DFT results

HSE06 hybrid DFT gives AgCo8NiPt2 (P2/m, #10) (+2% [010] uniaxial strain) a computed energy band gap of 0.00 eV. PET-OMat-S (machine-learned potential) gives Fe3Si2 (R-3m) an average volume per atom of 12.5 Å³/atom. PET-OMat-S (machine-learned potential) gives BaSrCdLaTe4 (P2/m) an average volume per atom of 37.0 Å³/atom. r2SCAN meta-GGA gives As3Bi3Nb4Ta2 (Cm, #8) a mean bond length between the Bi site and its 6 nearest neighbours of 2.857 Å. HSE06+BSE predicts that Mg6S5Te (R3, #146) has a n_BSE(589 nm) of 2.291. DFT (PBEsol) gives Au8In2PbSb4Sn (Cmmm, #65) (applied [100]–[010] shear of +1.5%) a DOS near E_F (about ±0.4 eV) of 0.432 states/eV per atom, an E_strained − E_unstrained of -0.025 meV atom⁻¹ and a τ_shear of -0.023 GPa. EAM (force field) gives PdTa (P4/nmm, #129) (ε_biax = +3% in the (001) plane) an average volume per atom of 17.3 Å³/atom. DFT (PBEsol) predicts that C3Hf4Sn (P63/mmc, #194) has an average volume per atom of 14.7 Å³/atom. DFT (PBEsol) gives CuK7O4 (Imm2, #44) (in the K7NaO4 lattice) a DOS near E_F (about ±0.4 eV) of 0.405 states/eV per atom. r2SCAN meta-GGA gives AgPt3 (Pmm2, #25) a formation enthalpy of 0.03 eV/atom. Measurements on AsSeU (P4/nmm) find a saturation moment per atom of 0.43 μB (4.2 K, spontaneous moment from easy-axis magnetisation). mBEEF gives AsSeU (P4/nmm, #129) a magnetic moment per atom of 0.87 μB per atom. DFT-LDA predicts that Ba2Cl2PTl (P-6m2, #187) (-2.25% [1-100] uniaxial strain) has an E_strained − E_unstrained of 1.551 meV atom⁻¹ and a uniaxial tensile stress (negative in compression) of -0.629 GPa.